vdW-DF-cx run on Ag4Al3 (010) (space group Cm, no. 8), 5.9 Å film (remark: doubtful: it includes the strain energy of another functional's geometry) finished: γ_surf = 1.31 J/m2
DFT-r2SCAN run on Ti3Fe5RuGe3 (space group Imm2, no. 44) (remark: doubtful) finished: me* = 2.32 m₀
r²SCAN+D3(BJ)+SOC run on BaPtAuBiSb (010) (space group P2_1/m, no. 11), 7.2 Å film (remark: doubtful) finished: density of states within about 0.2 eV of the Fermi energy = 0.577 states/eV per atom
DFT-PBEsol run on KAsF6 (space group C2/m, no. 12) finished: atomic volume = 15.7 Å^3/atom [lab value: KAsF6 (R-3): volume = 14.17 Å³/atom (291 K, diffraction)]
MACE-MPA-0 (machine-learned potential) run on Ba2Cd2SeS3O16 (space group P1, no. 1) finished: E_f = -1.83 eV/atom
MS-B86bl run on Rb2AgRhCl6 (space group Fm-3m), (110) surface, 7.0 Å film finished: E_vac − E_CBM = 4.89 eV
DFT-r2SCAN run on Sr5As3 (space group P6_3/mcm, no. 193), zirconium replacing strontium (ZrSr) (14-fold site), 1 in 30 finished: lattice constant a = 8.949 Å, unit-cell parameter c = 7.295 Å, average bond length at the dopant site (14 nearest neighbors) = 3.432 Å, relative change in mean atomic volume = -1.373 %
TM run on HfAu5 (110) (space group C2/m, no. 12), 14.4 Å film finished: density of states within about 0.2 eV of the Fermi energy = 0.426 states/eV per atom
DFT (LDA) run on NbRhAu (100) (space group I4mm, no. 107), 8.4 Å film finished: density of states within about 0.2 eV of the Fermi energy = 0.845 states/eV per atom
DFT-r2SCAN run on Cd2SiGeO6 (space group R3, no. 146) (remark: doubtful) finished: mh* (harmonic average over directions) = 2.257 m₀
DFT-HSE06 run on BaRhSbO6 (space group P312, no. 149), sulfur replacing oxygen (SO), 5.56% S finished: computed largest spacing between adjacent energy levels near the Fermi level = 1.350 eV, computed energy gap between occupied and unoccupied states = 1.165 eV, net μ_spin per cell = 6 Bohr magnetons, maximum local spin moment = 1.158 Bohr magnetons
HISS run on Mg4Rh3Cu (space group I4/mmm), (100) surface, 4.4 Å film finished: density of states within about 0.2 eV of the Fermi energy = 0.306 states/eV per atom
DFT-PBEsol run on Cd3S2Te (010) (space group Fdd2, no. 43), 6.4 Å film finished: E_vac − E_CBM = 3.96 eV
DFT-HSE06 run on Ba2SrIn2As4 (space group P-1) finished: computed largest spacing between adjacent energy levels near the Fermi level = 0.746 eV, computed energy gap between occupied and unoccupied states = 0.746 eV
DFT-r2SCAN run on CuBiO3, (001)-oriented film, about 13 Å thick (on the ordered crystal's own axes), with P for the outermost Bi finished: computed lowest direct band-gap energy E_dir = 0.332 eV
DFT-PBEsol run on HgZn3S4 (space group P-43m, no. 215), chlorine replacing sulfur (ClS), 1 in 16 finished: computed largest spacing between adjacent energy levels near the Fermi level = 1.186 eV, computed energy gap between occupied and unoccupied states = 0.000 eV
DFT-PBEsol run on Zr3AlN2 (space group P6_3/mmc, no. 194), oxygen replacing nitrogen (ON), 1 in 12 finished: density of states within about 0.4 eV of the Fermi energy = 0.415 states/eV per atom
HSE06@PBE run on zinc-blende AlAs (110), 8.0 Å film finished: computed lowest direct band-gap energy E_dir = 2.375 eV [lab value: bulk AlAs (F-43m): smallest direct gap = 3.02 eV (at room temperature)]
PBEsol+DMFT run on WRh (space group P-1, no. 2) finished: maximum dynamically screened moment of a d shell in the paramagnetic state = 0.028 Bohr magnetons, maximum instantaneous local moment of a d shell = 1.274 Bohr magnetons, quasiparticle mass enhancement = 1.040
r²SCAN+SOC run on Ag4SnBi (space group F-43m, no. 216), antimony replacing bismuth (SbBi), 1 in 4 finished: density of states within about 0.4 eV of the Fermi energy = 0.339 states/eV per atom
DFT-r2SCAN run on CrPd3Cu3 (space group P63/m) (remark: not the ground state) finished: compression modulus = 157 GPa
DFT-r2SCAN run on MgTlO6I (space group P312, no. 149), neutral native thallium interstitial (Tl_i), 27-atom cell, from the pure elements finished: formation enthalpy = 3.28 eV
DFT-r2SCAN run on MgZn2O3 (space group Pm, no. 6), neutral oxygen vacancy (VO) (site 2 of 6), 24-atom cell, from the pure elements finished: formation enthalpy = 4.62 eV
DFT-PBEsol run on CsCOF3 (space group P2_1/c, no. 14), nitrogen replacing oxygen (NO), 1 in 4 finished: ΔE_sub = 5.32 eV
DFT-PBEsol run on Al5P2Sb3 (space group Imm2, no. 44) finished: me* = 0.36 m₀
r²SCAN+D3(BJ)-ATM run on RhPdAs (space group P4/nmm) finished: density of states within about 0.2 eV of the Fermi energy = 0.143 states/eV per atom
r²SCAN+rVV10 run on Ti3Pt2NiGe3 (space group Imm2, no. 44) finished: atomic volume = 16.5 Å^3/atom
HSEsol run on NiAs-type BaO (space group P63/mmc), (11-20) surface, 15.0 Å film finished: E_vac − E_CBM = 0.63 eV [lab value: BaO (Fm-3m): electron affinity = 0.6 eV (approximate, oxide cathode, photoemission and absorption thresholds)]
GAM run on LaIrZn (space group P-6m2, no. 187) (remark: doubtful: it relaxed to a cell whose proportions differ from the given one's by over 8%) finished: computed energy gap = 0.00 eV
DFT (LDA) run on Cu2HgSnS4 (space group I-42m), As substituting for Cu, 1 in 8 (remark: doubtful: it includes the strain energy of another functional's geometry) finished: ΔE_sub = 2.57 eV
rVV10 run on Bi2S2Te (space group R-3m, no. 166) finished: E_f = -0.34 eV/atom
DFT-HSE06 run on Hf4PdCu (space group Cmmm, no. 65), iron replacing copper (FeCu), 1 in 6 finished: density of states within about 0.4 eV of the Fermi energy = 0.523 states/eV per atom